Within Boltzmann equation in the hybrid HSE06, with O's mass set to 64, MgCrVO$_4$ (Imma, No. 74) (temperature: 300, grain: 50, mass of: O, mass: 64.0) (remark: without scattering by spins) is found to have a lattice thermal conductivity along b at 300 K by the Boltzmann equation in HSE06, with one element's mass changed of 19.10 W/(m K), a lattice thermal conductivity along c at 300 K by the Boltzmann equation in HSE06, with one element's mass changed of 18.70 W/(m K) and a mean lattice thermal conductivity in grains of 50 nm at 300 K by the Boltzmann equation in HSE06, with one element's mass changed of 7.84 W/(m K).

a (111)-oriented HfZn$_2$Ga surface (P4/mmm, No. 123) was studied in r²SCAN+rVV10, where its surface energy equals 2.04 J/m².

Within r²SCAN, harmonic, KZn₄P₃ (R3̄m) is found to have a lowest optical phonon at Γ (negative if imaginary) by r2SCAN of 50 cm⁻¹, a highest phonon at Γ without the LO shift by r2SCAN of 327 cm⁻¹, a lowest phonon among the waves that double the cell (negative if imaginary) by r2SCAN of 15 cm⁻¹, a most imaginary phonon (negative, or 0 if there is none) by r2SCAN of 0 cm⁻¹, a top of the phonon spectrum by r2SCAN of 365 cm⁻¹ and a mean phonon frequency by r2SCAN of 175 cm⁻¹.

Within HSE06 hybrid DFT, M'-YTaO4 (P2/c) (remark: without LO-TO splitting) is found to have a highest zone-center phonon frequency of 827 cm⁻¹. In experiments on it, the highest zone-centre phonon is 818 cm⁻¹ (M' (modified monoclinic), powder, Raman-active modes only, Raman spectroscopy).

Within AMSET without the carriers' screening of phonons (r²SCAN's bands fitted to HSE06's, with spin-orbit coupling), tetradymite-type Sb2Te2S (R-3m) (temperature: 600, bands: hse06, carriers: holes, doping: 19) is found to have a share of polar phonons in the pure crystal's scattering of holes at 600 K of 93 %, a rate at which polar phonons scatter holes in the pure crystal at 600 K of 89.6 per ps, a conductivity with 10¹⁹ holes per cm³ at 600 K by AMSET of 78 S/cm and a Seebeck coefficient with 10¹⁹ holes per cm³ at 600 K by AMSET of 281 μV/K.

Pt2PdSi (C2/m) was studied in r2SCAN meta-GGA, where its bulk modulus equals 201 GPa.

Within r2SCAN meta-GGA, ScHfSn (P63/mmc) is found to have a net magnetic moment of 0.21 μB per atom.

arsenic pentasulfide (As$_2$S$_5$) (Fdd2, No. 43) was studied in r²SCAN+rVV10, where its density equals 2.67 g/cm³, its energy above competing phases equals 65 meV/atom and its cohesive energy equals 3.13 eV/atom.

Cs$_2$RbErO$_3$ (C2/m, No. 12) was studied in PBEsol, with the gap widened to HSE06's (remark: 4f levels left out), where its electronic permittivity with the gap widened to HSE06's equals 3.0 and its static permittivity with the gap widened to HSE06's equals 14.0.

Within r²SCAN+rVV10, Na$_4$SnSe$_4$ (P$\bar{4}$2$_1$c, No. 114) (remark: without LO-TO splitting) is found to have a highest zone-center phonon frequency of 245 cm⁻¹.

Within r²SCAN+rVV10, Ni3Bi2Se2 (C2/m) is found to have a volume of 19.1 Å³ per atom. In experiments on it, the volume is 19.37 Å³/atom (diffraction).

Within Boltzmann equation in r²SCAN, ZnAl$_2$GeN$_4$ (I$\bar{4}$2m, No. 121) is found to have a share of the lattice thermal conductivity that is tunnelling between modes at 300 K by the Boltzmann equation in r2SCAN of 0.00 %, a ratio of the best direction's lattice thermal conductivity to the worst's at 300 K by the Boltzmann equation in r2SCAN of 1.11, a lattice thermal conductivity in its worst direction at 300 K by the Boltzmann equation in r2SCAN of 73.65 W/(m K), a mean width of the phonons, as a share of their frequency, at 300 K by the Boltzmann equation in r2SCAN of 0.40 % and a mean lattice thermal conductivity in r2SCAN at 300 K of 79.28 W/(m K).

a (010)-oriented Ba$_2$ThSe$_4$ surface (Pbam, No. 55) was studied in r²SCAN+rVV10, where its surface energy equals 0.66 J/m².

Within r²SCAN+rVV10, a (100)-oriented ordered Hg$_{0.25}$Cd$_{0.75}$Te surface (P$\bar{4}$3m, No. 215) is found to have a surface energy of 0.34 J/m².

Within HSE06 hybrid DFT, Ca2GeO4 (Pnma) is found to have a calculated least direct gap of 5.56 eV and a calculated band gap with spin-orbit coupling of 5.46 eV.

The (010) surface of Mg3CuGa3 (C2/m) was studied in r2SCAN meta-GGA, where its surface energy equals 0.95 J/m².